formula & space group & experiment & theory & bulk modulus B [GPa] \\
\hline
GaAs (gallium arsenide) & - & bulk modulus 75.5 GPa (300 K, adiabatic) & DFT (PBEsol) & 70 \\
CaGeO$_3$ (calcium metagermanate) & R$\bar{3}$c, no. 167 & CaGeO3 (Pnma): bulk modulus 194.6 GPa (ultrasonic interferometry with synchrotron X-rays) & DFT (PBEsol) & 74 \\